Computed values

hcp Zn (P63/mmc); DFT (PBE); mean atomic volume: 15.0 Å3/atom; vs measured: volume = 15.21 Å³/atom (diffraction)
InGaPSb (R3m); DFT (PBE); mean atomic volume: 28.4 Å3/atom
ordered Sc0.5Al0.5N (C2/m); SevenNet-0 (machine-learned potential); mean atomic volume: 10.2 Å3/atom
ReW2MoO12 (P4mm); DFT (PBE); mean atomic volume: 14.1 Å3/atom
Sr3HfTaNbO9 (Amm2); DFT (r2SCAN); mean atomic volume: 13.4 Å3/atom
bronze-phase titania; MACE-MPA-0 (machine-learned potential); mean atomic volume: 12.3 Å3/atom; vs measured: TiO2 (P42/mnm): volume = 10.40 Å³/atom (diffraction)
yttrium niobate (P2/c); MACE-MPA-0 (machine-learned potential); mean atomic volume: 12.7 Å3/atom; vs measured: YNbO4 (C2/c): volume = 12.36 Å³/atom (diffraction)
TiSnS4 (P2/m); DFT (LDA); mean atomic volume: 19.7 Å3/atom
antifluorite lithium selenide; DFT (PBE); mean atomic volume: 18.0 Å3/atom; vs measured: volume = 18.05 Å³/atom (diffraction)
HfZrCN (R3m); SevenNet-0 (machine-learned potential); mean atomic volume: 12.5 Å3/atom
NbMoS4 (Cm); r2SCAN+D3(BJ); mean atomic volume: 18.5 Å3/atom
Cd3Se2Te (Cmc21); bond-order (force field); mean atomic volume: 29.6 Å3/atom